Computed values

ScAlCl6 (R-3, No. 148)
functional: PET-OMat-S (machine-learned potential)
C44: 32.50 GPa

tetragonal gamma-LiAlO2 (001) surface, film thickness 6.3 Å
functional: MACE-MPA-0 (machine-learned potential)
surface energy: 1.51 J m-2

ordered Sb2S1.5Te1.5 (P1, No. 1), Cl dopant on a Te site (site 3 of 3), 1 out of 9
functional: PBE+D3(BJ)
unit cell dimension a: 4.112 Å
lattice parameter b: 7.086 Å
lattice constant c: 9.782 Å
⟨d⟩ from the doped site to its 3 NNs: 2.929 Å
ΔV_atom/V_atom: 0.435 %

half-Heusler MgCuSn (110) surface, film thickness 8.7 Å
functional: PBEsol
surface energy: 1.04 J m-2

β-InSe (P6_3/mmc, No. 194), freestanding sheet, number of layers: 1
functional: HSE06@PBE
calculated min. direct gap: 2.341 eV
experimental value: bulk InSe (P63/mmc): band gap = 1.34 eV (single crystal, 17 K, optical absorption edge)

SrSi2 (11-20) surface (R-3m, No. 166), film thickness 9.7 Å
functional: PBEsol
mean distance to the closest neighbouring atom: 2.607 Å
distance between the top and bottom atomic planes of the slab: 8.162 Å
minimum distance between any two atoms: 2.295 Å

TiHfCN (110) surface (P4/mmm, No. 123), film thickness 4.5 Å
functional: PET-MAD-S 1.6 (machine-learned potential)
surface energy: 1.73 J m-2

MoCrS2Se2 (P3m1, No. 156), neutral Se antisite on the S site (next to 3 Cr), simulation box of 24 atoms
functional: LDA
calculated HOMO-LUMO energy gap ΔE_HL: 0.155 eV

Ni2B (I4/mcm, No. 140)
functional: LDA
DOS near E_F (about ±0.4 eV): 0.585 states/eV per atom

cubic perovskite BaSnO3
functional: PET-OMAD-S+D3(BJ) (machine-learned potential)
polycrystalline longitudinal elastic wave velocity v_l: 6.316 km/s
speed of sound (shear waves, polycrystal): 3.706 km/s
Debye temperature derived from elastic moduli: 510.4 K
experimental value: longitudinal speed of sound = 6150 m/s (cubic perovskite), transverse speed of sound = 3333 m/s (cubic perovskite), Debye temperature = 497 K (single crystal, calorimetric, flux-grown, undoped)

Al6O (R-3m, No. 166)
functional: SCAN
remark: doubtful: it includes the strain energy of another functional's geometry
enthalpy of formation: -0.54 eV/atom

ilmenite-type MnNiO3
functional: r2SCAN+rVV10
calculated largest spacing between adjacent energy levels near the Fermi level: 1.605 eV
calculated HOMO-LUMO energy gap ΔE_HL: 1.605 eV
experimental value: MnNiO3 (rhombohedral, R-3): band gap = 2.2 eV (nanostructure, UV-visible absorption)

B2AsSb (R3m), (11-20) surface, 7.1 Å film
functional: PBEsol
mean distance to the closest neighbouring atom: 2.086 Å
distance between the top and bottom atomic planes of the slab: 6.052 Å
minimum distance between any two atoms: 2.024 Å

ordered GaTe0.5Se0.5, freestanding sheet
functional: LDA
remark: doubtful
valence band maximum below the vacuum level: 5.41 eV

chalcopyrite In0.5Ga0.5P (110) surface (I-42d, No. 122), film thickness 8.0 Å
functional: HSE06@PBE
calculated min. direct gap: 2.287 eV
experimental value: bulk In0.5Ga0.5P (alloy, F-43m): band gap = 1.9 eV (298 K, direct, random alloy (disordered Ga/In))

ordered GeS0.5Se0.5 (P2_1/m, No. 11), freestanding sheet, layer count 2
functional: GLLB-SC
calculated min. direct gap: 2.276 eV
experimental value: bulk GeS0.5Se0.5 (alloy, Pnma): smallest direct gap = 1.38 eV (polarised absorption and photoreflectance)

BiSbSe2Te (R3m, No. 160), freestanding sheet, number of layers: 1
functional: PBE+D3(BJ)
CBM depth below vacuum: 4.66 eV

ordered Sn0.25Ge0.75S0.25Se0.75 (R3m, No. 160), neutral Ge vacancy (next to 3 S and 3 Se), relative to the pure elements, supercell of 32 atoms
functional: PBE
E_f: 0.54 eV

MnAu2 (001) surface (I4/mmm, No. 139), film thickness 8.6 Å
functional: PBE
work function φ: 4.81 eV

ordered Sc0.5In0.5N (110) surface (P4/mmm, No. 123), film thickness 4.6 Å
functional: PBE
surface energy: 0.85 J m-2

CSi3 (P3m1, No. 156)
functional: PBEsol
DOS near E_F (about ±0.4 eV): 0.225 states/eV per atom

CdSnHg2S4 (P4/mmm, No. 123)
functional: PBEsol
remark: doubtful
DOS near E_F (about ±0.4 eV): 0.200 states/eV per atom

monoclinic HfO2 (010) surface (P2_1/c, No. 14), film thickness 10.4 Å
functional: PBE
remark: doubtful: the cell's symmetry or starting geometry may have kept it from a lower structure
valence band maximum below the vacuum level: 3.68 eV

tetragonal TlS (I4/mcm)
functional: rev-vdW-DF2
calculated energy band gap: 0.26 eV
experimental value: band gap = 1.1 eV (single crystal)

Li2VAlO4 (100) surface (Pmmn, No. 59), film thickness 4.0 Å
functional: r2SCAN+D3(BJ)-ATM
total magnetic moment per atom: 0.25 μ_B/atom

As2O3 (Fdd2, No. 43)
functional: r2SCAN+rVV10
remark: doubtful: it includes the strain energy of another functional's geometry
enthalpy of formation: -1.31 eV/atom
experimental value: As2O3 (phase not stated): formation enthalpy = -157 kcal/mol, or -1.362 eV/atom (298 K)

InAlO3 (R32, No. 155), Cd dopant on an In site, 1 out of 8
functional: PBE
net spin magnetisation per cell: 1 Bohr magnetons
largest atomic spin magnetic moment: 0.100 Bohr magnetons

Al3As2Sb (100) surface (Imm2, No. 44), film thickness 4.1 Å
functional: HSE06@PBE
calculated min. direct gap: 2.542 eV

ordered InSb0.75P0.25 (P-43m, No. 215)
functional: PBE
bulk modulus K: 42 GPa

HfZrSi2 (Pmc21), (010) surface, 10.6 Å film
functional: PET-MAD-S 1.6 (machine-learned potential)
surface energy: 2.31 J m-2

Hf4Al2CN (11-20) surface (P-3m1, No. 164), film thickness 8.0 Å
functional: PBEsol
work function φ: 3.31 eV

dhcp Al
functional: PBE
DOS near E_F (about ±0.2 eV): 0.417 states/eV per atom
avg. Fermi velocity v_F: 12.60 10⁵ m/s